Compound; Space group; System; Functional; Remark; Result; lab value
PbC; R-3m, No. 166; -; DFT-LDA; -; "density 8.988 g/cm³; mean distance to the nearest neighbour 1.878 Å; lattice constant a 3.536 Å; lattice constant c 22.44 Å; mean distance from the Pb site to its 3 nearest neighbours 2.454 Å"; -
fluorite-type Sn2Pt; Fm-3m, No. 225; -; GGA-PBE; -; "density of states within about 0.2 eV of the Fermi level 0.366 states/eV per atom; mean Fermi velocity 8.822 10⁵ m/s; shear modulus (Hill average) 23.85 GPa; Young's modulus (Hill average) 65.78 GPa; elastic constant C11 131.0 GPa; elastic constant C12 70.63 GPa"; -
MnCsSe2O8; C2, No. 5; -; r²SCAN; -; net moment 0.0 μB/atom; -
TiLuO3Cl; C2/m, No. 12; (010)-plane biaxial strain: -1.6%; GGA-PBE; -; "longest distance from Lu to its first shell of neighbours 2.374 Å; strain normal to the (010) plane 1.134 %"; -
AlGaIn5N7; R3m, No. 160; (0001)-plane biaxial strain: +2.4%; MACE-MPA-0 (machine-learned potential); -; "energy relative to the unstrained cell 12.42 meV/atom; mean in-plane stress, positive in tension 5.449 GPa"; -
Mo4W3; Fmmm, No. 69; (001)-plane biaxial strain: -1.6%; GGA-PBE; -; "density of states within about 0.2 eV of the Fermi level 0.570 states/eV per atom; energy relative to the unstrained cell 12.95 meV/atom; mean in-plane stress, positive in tension -8.204 GPa"; -
TiGeO4; Cmmm, No. 65; at the lattice parameters of SiGeO4; GGA-PBE; -; "mean distance to the nearest neighbour 1.836 Å; mean distance from the Ti site to its 6 nearest neighbours 1.879 Å"; -
ordered Ta0.5Nb0.5N; P-6m2, No. 187; -; GGA-PBE; -; lowest optical phonon at the zone centre (negative if imaginary) 178.0 cm⁻¹; -
MoPt2-type Pt2V; -; (100)-plane biaxial strain: +2.4%; r²SCAN; -; "longest distance from V to its first shell of neighbours 2.924 Å; strain normal to the (100) plane -1.290 %"; -
rutile TiO2; P42/mnm; +3% uniaxial strain along [001]; GW (G₀W₀@LDA); -; calculated band gap 3.1 eV; unstrained TiO2 (rutile, P42/mnm): band gap 3.0 eV (direct)
TiAlPbLaO6; P4_2/mmc, No. 131; -; DFT-LDA; -; calculated band gap 2.2 eV; -
Sr2HfSnO6; P4/mmm; -; RPBE; -; volume 14 Å³/atom; -
In3CuAs2Se2; P-4m2, No. 115; under uniaxial strain of -1.5% in the [110] direction; GGA-PBEsol; -; energy relative to the unstrained cell 0.695 meV/atom; -
ScNb3; P2/m; -; GGA-PBE; -; density of states within about 0.2 eV of the Fermi level 1.322 states/eV per atom; -
CoZnTe2; P-3m1; +1.5% uniaxial strain along [11-20], other dimensions held; AM05; -; "density of states within about 0.2 eV of the Fermi level 0.690 states/eV per atom; mean Fermi velocity 4.446 10⁵ m/s; energy relative to the unstrained cell 1.644 meV/atom; uniaxial stress, positive in tension 1.890 GPa"; -
PtSnS4; P3m1, No. 156; -; r2SCAN+D3(BJ); without LO-TO splitting; top optical phonon 366 cm-1; -
Sn3Ti2S5Se5; P3m1, No. 156; (0001)-plane biaxial strain: -1.5%; PET-OMAD-S+D3(BJ) (machine-learned potential); -; "energy relative to the unstrained cell 4.170 meV/atom; mean in-plane stress, positive in tension -2.181 GPa"; -
magnesium germanium nitride (MgGeN2); R3m, No. 160; at 10 GPa; HSE; -; calculated smallest direct gap 1.736 eV; MgGeN2 (Pna21): band gap 4.28 eV (film, optical transmittance)
ordered Zr0.5Ti0.5Sn; Pmn2_1, No. 31; -; GGA-PBEsol; -; volume 21 Å³/atom; -
ordered PbS0.5Se0.25Te0.25; P2/m, No. 10; (001)-plane biaxial strain: -1.5%; GGA-PBE; -; volume 29 Å³/atom; -
Ga2AlAs3; Imm2; +1.6% uniaxial strain along [010]; GGA-PBEsol; without LO-TO splitting; top optical phonon 350 cm-1; -
CdS; P3221; -; HSE06@PBE; -; calculated band gap 1.8 eV; CdS (greenockite, P63mc): band gap 2.4 eV
TaTiSi4; F222, No. 22; -; GGA-PBEsol; -; "lattice constant a 4.772 Å; lattice constant b 8.239 Å; lattice constant c 8.581 Å; density 6.716 g/cm³; mean distance to the nearest neighbour 2.533 Å"; -
NiWNb2Mo4; P4/mmm; +1.5% biaxial strain in the (001) plane, other dimensions held; GGA-PBE; -; "mean distance to the nearest neighbour 2.765 Å; shortest distance from W to its first shell of neighbours 2.761 Å; longest distance from W to its first shell of neighbours 2.761 Å"; -
BaMgAgN; F-43m; -; GGA-PBE; -; energy of formation 0.4 eV/atom; -
potassium trisulfide (K2S3); Cmc2_1, No. 36; -; GGA-PBE; -; calculated smallest direct gap 1.394 eV; -
ordered Sn0.125Ge0.125Si0.75; P-42m, No. 111; under uniaxial strain of +0.75% in the [110] direction; GGA-PBE; -; lowest optical phonon at the zone centre (negative if imaginary) 84.22 cm⁻¹; -
LiGaO2; Pna21; -; HSE06@PBE; -; calculated smallest direct gap 5.031 eV; band gap 5.6 eV (orthorhombic)
ordered In0.25Ga0.75S; P3m1, No. 156; -; r2SCAN+D3(BJ); -; "lattice constant a 3.642 Å; lattice constant c 15.76 Å; density 4.147 g/cm³; mean distance to the nearest neighbour 2.377 Å; shortest distance from Ga to its first shell of neighbours 2.344 Å; longest distance from Ga to its first shell of neighbours 2.613 Å"; -
InAgPCl; P-6m2, No. 187; at 6 GPa; GGA-PBE; -; "lattice constant a 4.477 Å; lattice constant c 5.435 Å; density 5.088 g/cm³; mean distance to the nearest neighbour 2.585 Å; shortest distance from P to its first shell of neighbours 2.585 Å; longest distance from P to its first shell of neighbours 2.718 Å"; -
ordered Ta0.5Nb0.5P; Imm2, No. 44; -; PET-OMat-S+D3(BJ) (machine-learned potential); -; "shear modulus (Hill average) 119.8 GPa; Young's modulus (Hill average) 301.4 GPa"; -
Cd2Mg5O7; I4/mmm, No. 139; under biaxial strain of +3% in the (001) plane, other dimensions fixed; GGA-PBE; -; calculated smallest direct gap 1.994 eV; -